Computed values

ZnInGaSe4 (space group I-4) by r2SCAN, of the electrons alone, at long wavelengths -> optical refractive index 2.614, birefringence Δn 0.002
CrVO4-type GaPO4 by r2SCAN, of the electrons alone, at long wavelengths -> optical refractive index 1.759, birefringence Δn 0.011; vs expt.: GaPO4 (cristobalite type): refractive index = 1.56 (at 589 nm)
GeNF (space group P213) by r2SCAN, of the electrons alone, at long wavelengths -> optical refractive index 1.987, birefringence Δn 0.000
Ca2PdTiO6 (space group R3) by r2SCAN, of the electrons alone, at long wavelengths -> optical refractive index 2.315, birefringence Δn 0.390
SrBe2Br6 (space group C2/m) by r2SCAN, of the electrons alone -> optical refractive index 1.752, birefringence Δn 0.071
Na2WO4 (space group Fddd) by r2SCAN, of the electrons alone, at long wavelengths -> optical refractive index 1.602, birefringence Δn 0.054; vs expt.: Na2WO4 (Fd-3m): refractive index = 1.679 (powder, at 589 nm, grain immersion)
CoAlO3 (space group R-3) by r2SCAN, of the electrons alone, at long wavelengths -> optical refractive index 2.353, birefringence Δn 0.039
LiTlO2 (space group I41/amd) by r2SCAN, of the electrons alone -> optical refractive index 2.436, birefringence Δn 0.155